Calculated properties

formula & space group & system & functional & remark & result & experiment \\
\hline
hexagonal Ga$_2$S$_3$ & P6$_1$ & Sb at the Ga position (site 1 of 2), 1 of 12 replaced & HSE06 & - & theoretical largest energy gap near the Fermi level 2.693 eV; theoretical gap between the highest occupied and lowest unoccupied levels 2.693 eV & undoped Ga2S3 (α): band gap = 3.42 eV (77 K, transmission and reflectivity) \\
La3FeGa3Ge2 & P31m & neutral H interstitial, 27-atom cell & r2SCAN & - & electronic DOS in a window of about ±0.4 eV centered on the Fermi energy 0.407 states/eV per atom; DOS spin polarization near E$_F$ 0.53 %; highest spin magnetic moment among all atomic sites 2.293 Bohr magnetons & - \\
HfTiGe & P31m & Mo at the Hf position, 1 of 9 replaced & HSE06 & doubtful: it includes the strain energy of another functional's geometry & substitutional energy 1.2 eV & - \\
Ga12Al9Ge2P19 & P1 & middle pair & HSE06 & - & theoretical largest energy gap near the Fermi level 1.700 eV; theoretical gap between the highest occupied and lowest unoccupied levels 0.000 eV & - \\
InGaSb$_2$ & R3m & - & HISS & - & electronic DOS in a window of about ±0.4 eV centered on the Fermi energy 0.017 states/eV per atom & - \\
Hg3Zn5S4Se4 & Pm & neutral Hg-on-Zn antisite (site 2 of 5), 32-atom cell, from the pure elements & SCAN+rVV10 & doubtful: it includes the strain energy of another functional's geometry & E$_f$ 1.3 eV & - \\
Hf3MnPd2 & P4mm & - & PBEsol+DMFT & - & largest lasting magnetic moment of any d shell in the paramagnetic regime 3.386 Bohr magnetons; maximum equal-time d-shell moment 3.573 Bohr magnetons & - \\
NiPS & Pca2$_1$ & (110) surface, t$_{film}$ = 7.7 Å & PBEsol & - & work function Φ 5.2 eV & - \\
Mg$_3$Be$_3$NiO$_8$ & C2/m & - & HSE06 & doubtful: the cell and its end members may not have kept one structure & energy relative to the composition-weighted average of Mg$_6$NiO$_8$ and Be$_6$NiO$_8$ in their Fm-3m forms 116.5 meV atom⁻¹ & - \\
InAlSe3 & Cc & Ti substituting for In, 1 in 6 & HSE06+D3(BJ) & doubtful & theoretical largest energy gap near the Fermi level 1.988 eV & - \\
Sc$_4$VRu$_5$ & P4/mmm & neutral Ru antisite on the vanadium site, pure-element reservoirs, 40-atom supercell & r2SCAN & - & E$_f$ 1.8 eV & - \\
SrGa$_2$B$_2$O$_7$ & R32 & Ge at the B position, 1 of 8 replaced & optPBE-vdW & - & cell spin magnetic moment 1 Bohr magnetons; highest spin magnetic moment among all atomic sites 0.311 Bohr magnetons & - \\
CoSO4 & Pnma & - & r2SCAN & not the ground state & a-axis length 8.604 angstrom; b lattice parameter 6.673 angstrom; c 4.742 angstrom & a = 8.624, b = 6.715, c = 4.744 Å (diffraction, on the paper's own axes) \\
In$_6$NP$_3$As$_2$ & Cm & neutral In vacancy defect (site 1 of 6), pure-element reservoirs, 36-atom supercell & r²SCAN+D3(BJ)-ATM & doubtful & E$_f$ 2.9 eV & - \\
CdZn$_3$S$_4$ & Cm & (010) surface, t$_{film}$ = 7.7 Å & PBEsol & - & ionization potential 6.2 eV & - \\
In$_3$Sn & Pm-3m & (111) surface, t$_{film}$ = 5.4 Å & r2SCAN & - & mean nearest-neighbor separation 3.246 angstrom; separation of the film's two opposite outermost atomic planes 2.970 angstrom; smallest interatomic separation 3.210 angstrom & - \\
Y$_2$ScIn$_2$ & P4/mbm & (100) surface, t$_{film}$ = 3.9 Å & r²SCAN+D3(BJ) & - & surface formation energy 1.5 J/m2 & - \\
Nb$_3$Te & Pm-3n & Li at the Nb position, doped with 16.7% lithium & HSE03 & - & electronic DOS in a window of about ±0.4 eV centered on the Fermi energy 0.542 states/eV per atom & - \\
Hf$_4$NbC$_5$ & I4/m & (100) surface, t$_{film}$ = 7.2 Å & HSE06 & doubtful: it includes the strain energy of another functional's geometry & surface formation energy 2.6 J/m2 & - \\
thortveitite-type Sc$_2$Ge$_2$O$_7$ & C2/m & Cu at the Ge position, doped with 25% copper & LDA & - & theoretical largest energy gap near the Fermi level 3.222 eV; theoretical gap between the highest occupied and lowest unoccupied levels 0.426 eV & - \\
TaNb$_2$Co$_9$ & - & (0001)-oriented film, approximately 12 Å thick, indexed in the ordered unit cell, with Pt on the outermost Co sites & HSE06 & - & theoretical energy gap 0.0 eV & - \\
CoNiAs & F-43m & (110) surface, 3.8 Å film & vdW-DF3-opt1 & - & electronic DOS in a window of about ±0.2 eV centered on the Fermi energy 1.004 states/eV per atom & - \\
Ca$_2$ScIn$_3$O$_8$ & Cm & - & PBE0-1/3 & - & theoretical energy gap 5.6 eV & - \\
Al6As5Sb & Pmm2 & neutral As-on-Sb antisite, 48-atom cell & r2SCAN & - & mean radial shift ⟨Δr⟩ of the defect's first neighbours (negative if inward) -0.144 angstrom; displacement d$_{max}$ of the most displaced host atom 0.148 angstrom & - \\
TlCrOsO$_6$ & P312 & - & r2SCAN & - & highest spin magnetic moment among all atomic sites 2.290 Bohr magnetons & - \\
CaZrIr4Si4 & P4/mmm & Pt substituting for Ir, 1 in 12 & r2SCAN & - & a-axis length 4.016 angstrom; c 9.950 angstrom; ⟨d⟩ from the doped site to its 4 NNs 2.434 angstrom; volumetric strain based on volume per atom 0.158 % & - \\
ScInS$_3$ & - & neutral Sc vacancy defect in a sheet, pure-element reservoirs, 20-atom supercell & BLYP & doubtful: the cell, or its vacuum, may be too small for this result & E$_f$ 7.1 eV & - \\
orthorhombic SiS$_2$ & - & I at the S position, 1 of 24 replaced & rVV10 & - & cell spin magnetic moment 1 Bohr magnetons; highest spin magnetic moment among all atomic sites 0.129 Bohr magnetons & - \\
NbRu4CuAl4 & Amm2 & neutral Al vacancy (next to 2 Cu and 6 Ru), 40-atom cell & r2SCAN & - & mean radial shift ⟨Δr⟩ of the defect's first neighbours (negative if inward) -0.011 angstrom; displacement d$_{max}$ of the most displaced host atom 0.099 angstrom & - \\
Ga$_5$As$_2$Sb$_3$ & I-4m2 & (100) surface, t$_{film}$ = 8.4 Å & HSEsol & - & ionization potential 4.9 eV & - \\
Hf$_3$ZrS$_2$Se$_6$ & Pm & - & HISS & - & theoretical smallest direct gap 1.684 eV; harmonic mean of the directional hole effective masses 0.297 mₑ & - \\
Ni5AlAs & P4/mmm & - & TASK & - & electronic DOS in a window of about ±0.4 eV centered on the Fermi energy 0.326 states/eV per atom & - \\